Formula	Symmetry	System	Method	Volume [Å³ per atom]	experiment
body-centered cubic Nb	-	-	revTPSS	18.0	volume = 18.07 Å³/atom (diffraction)
Pb₂SnTiO₆	#99	(001) in-plane biaxial strain of -4.5%	PBE	14.8	-
LiSbTe₂	#164	[0001] axis strained uniaxially by -3%	r2SCAN	28.2	-
YSn₃	#225	external pressure of 1 GPa	PBEsol	26.2	-
ZnN₂O₆	#205	[111] axis strained uniaxially by +1.5%	PET-MAD-S 1.6+D3(BJ) (machine-learned potential)	11.5	-
Li2AgAl	F-43m	-	PET-OMat-S (machine-learned potential)	15.7	volume = 16.00 Å³/atom (diffraction)
Ge₅C₇	#156	-	GFN1-xTB (tight binding)	11.6	-
BeCd₃S₂Se₂	#156	(112̄0) in-plane biaxial strain of +0.5%	PET-OMAD-S (machine-learned potential)	23.7	-
rutile-type IrO₂	-	[001] axis strained uniaxially by -4.5%	optB88-vdW	10.8	unstrained IrO2 (P42/mnm): volume = 10.68 Å³/atom (diffraction)
ZrTa2C3	C2/m	-	PBEsol	11.5	-
wurtzite CdS	-	-	r2SCAN	25.5	volume = 25.12 Å³/atom (diffraction)
Mg₃Se₂Te	#156	(0001) in-plane biaxial strain of +0.75%	WC	29.0	-
In2SeS	P63mc	-	PBEsol+D3	27.1	-
GaPbTe	R-3m	-1.5% biaxial strain in the (0001) plane	r²SCAN+rVV10	31.2	-
ilmenite MgSnO₃	-	(0001) in-plane biaxial strain of -1%	WC	11.5	-
Ga₃AlN₄	#8	[001] axis strained uniaxially by -2.4%	GFN1-xTB (tight binding)	12.6	-
HfMoS₄	#187	-	PBE+D3(BJ)	19.2	-
MgCd₂ZnO₄	#8	-	MACE-MPA-0 (machine-learned potential)	14.6	-
HfPd₂Te₄Se₂	#156	-	PBE+D3(BJ)	23.9	-
Sr2ZrRuO6	I4/m	at 3 GPa	SevenNet-0 (machine-learned potential)	13.2	-
Ag₂PdO₂	#71	external pressure of 8 GPa	PBE	13.1	Ag2PdO2 (Immm) at ambient pressure: volume = 13.56 Å³/atom (diffraction)
TiTa₃N₄	#166	external pressure of 2 GPa	PET-OMAD-S (machine-learned potential)	10.1	-
SnGe4	I-4m2	-	PBE	26.3	-
Ag₄SeTe	#7	-	PET-OMat-S (machine-learned potential)	22.3	-
In5P4As	I-4	at 2 GPa	GFN1-xTB (tight binding)	26.1	-
Sr₂HfPbO₆	#25	-	MACE-MPA-0 (machine-learned potential)	15.1	-
NbTi₂Al₆	#21	-	SCAN	16.6	-
PbGe	#216	-	LDA	31.2	-
WGe2SiO8	Imm2	at 4 GPa	PET-OMat-S (machine-learned potential)	9.8	-
TiNiSi₄	#13	external pressure of 2.5 GPa	MACE-MPA-0 (machine-learned potential)	13.0	-
SiZrO₄	#119	-	PBE	11.7	SiZrO4 (I41/amd): volume = 10.94 Å³/atom (diffraction)
ZnS	#156	(0001) in-plane biaxial strain of +2.4%	Stillinger-Weber (force field)	20.2	unstrained ZnS (16-layer polytype, P63mc): volume = 19.78 Å³/atom (diffraction)